According to HSE06, cubic perovskite rubidium germanium iodide has a theoretical smallest direct gap of 0.491 eV.

At the rSCAN level, ordered Mg₀.₂₅Zn₀.₇₅O (I4̄2m) shows a theoretical smallest direct gap of 1.834 eV. Experiment gives Mg0.25Zn0.75O (alloy, wurtzite, P63mc) a band gap of 3.8 eV (film, 300 K, optical absorption).

At the PBE+D3(BJ) level, B1 sodium iodide shows a theoretical smallest direct gap of 3.728 eV. Measurements on it find a band gap of 5.8 eV.

At the HSE06@PBE level, TaNbS5 (Pmm2) shows a theoretical smallest direct gap of 1.993 eV.

According to r2SCAN+rVV10, Sr₂GaTaN₄ (P4mm) has a theoretical smallest direct gap of 1.409 eV.

According to PBE0@PBE, MoSSe (P-6m2) has a theoretical smallest direct gap of 2.063 eV.

At the WC level, ZnSiN2 (P3m1) (+0.5% uniaxial strain along [0001]) shows a theoretical smallest direct gap of 0.678 eV.

At the WC level, ordered Sn₀.₅GeSi₁.₅N₄ (C2/m) shows a theoretical smallest direct gap of 1.232 eV.

At the PBEsol level, selenium (P3₂21) (at a pressure of 4 GPa) (remark: doubtful: the gap is so narrow that the bands may be crossed or inverted) shows a theoretical smallest direct gap of 0.064 eV. In the lab, Se (β, P21/c) at ambient pressure shows a band gap of 1.74 eV.

At the HSE06 level, ordered InP₀.₅As₀.₅ (P4̄m2) (+2% strain along [001], no Poisson relaxation) shows a theoretical smallest direct gap of 0.558 eV.

According to PBEsol, a sheet of SiV2MoO10 (+3% uniaxial strain in its plane, at right angles to a shortest lattice vector, other dimensions held) has a theoretical smallest direct gap of 1.909 eV.

At the revPBE level, Cu2InAlS4 (I-4) shows a theoretical smallest direct gap of 0.919 eV.

According to HSE06@PBE, ordered Hf₀.₇₅Zr₀.₂₅S₂ (P4̄2m) has a theoretical smallest direct gap of 1.920 eV.

At the GW (G0W0 from PBEsol) level, AlBAs₂ (R3m) (+3% [0001] uniaxial strain) shows a theoretical smallest direct gap of 1.301 eV.

According to HSEsol, SnSiO4 (Cmmm) (+2.4% biaxial strain in the (010) plane) has a theoretical smallest direct gap of 3.317 eV.

According to r2SCAN+D3(BJ), B₂NAs (Amm2) has a theoretical smallest direct gap of 0.895 eV.

According to HSE06@PBE, pyrite-type ruthenium ditelluride (remark: doubtful: the step to a band edge, which was taken from another method's bands, may not hold here) has a theoretical smallest direct gap of 0.892 eV.

At the PBE level, PbGe2S3 (P-3m1) (remark: doubtful: the gap is so narrow that the bands may be crossed or inverted) shows a theoretical smallest direct gap of 0.024 eV.

According to PBEsol, Cs₂HfS₃ (P2₁/m) has a theoretical smallest direct gap of 1.468 eV.

According to PBE+D3(BJ), ordered WS₁.₅Te₀.₅ (Imm2) (biaxially strained by +1.6% in the (010) plane, cell otherwise fixed) has a theoretical smallest direct gap of 0.554 eV.

At the HSE06@PBE level, B3 beryllium sulfide (+1.5% strain along [001], no Poisson relaxation) shows a theoretical smallest direct gap of 6.726 eV.

At the PBEsol level, K₂LiBiCl₆ (P4/mmm) shows a theoretical smallest direct gap of 1.504 eV.

At the revPBE level, Ge₂CO₆ (C222) (at the lattice parameters of Si₂CO₆) shows a theoretical smallest direct gap of 4.149 eV.

According to GW (G0W0 from PBE), SnSi₂O₆ (C2) (at the lattice parameters of TiSi₂O₆) has a theoretical smallest direct gap of 6.365 eV.

According to r2SCAN+D3(BJ)-ATM, cubic sodium magnesium fluoride has a theoretical smallest direct gap of 7.565 eV.

According to PBE0, ordered Ba₀.₅Ca₀.₅TiO₃ (I4̄2m) has a theoretical smallest direct gap of 4.240 eV.

According to PBE+D3, ordered AlP₀.₄As₀.₆ (R3m) has a theoretical smallest direct gap of 2.196 eV.

According to LDA, wurtzite zinc sulfide (P6₃mc) (-1.2% (0001) biaxial strain) has a theoretical smallest direct gap of 1.836 eV. Experiment gives unstrained ZnS (2H, P63mc) a band gap of 3.91 eV (2 K, gap at Gamma).

According to GW (G0W0 from PBE), LiNiO6I (P312) has a theoretical smallest direct gap of 2.480 eV.

According to HSE06, ordered W₀.₅Mo₀.₅SeTe (P6̄m2) has a theoretical smallest direct gap of 0.864 eV.

At the HSEsol level, Sr2ScNbO6 (Amm2) (+3% biaxial strain in the (010) plane, other dimensions held) shows a theoretical smallest direct gap of 3.495 eV.

According to PBE0@PBE, ordered Sn₀.₂₅Ge₀.₂₅Si₀.₅O₂ (Pmmm) ([100]–[001] shear strain: +1.5%) has a theoretical smallest direct gap of 4.401 eV.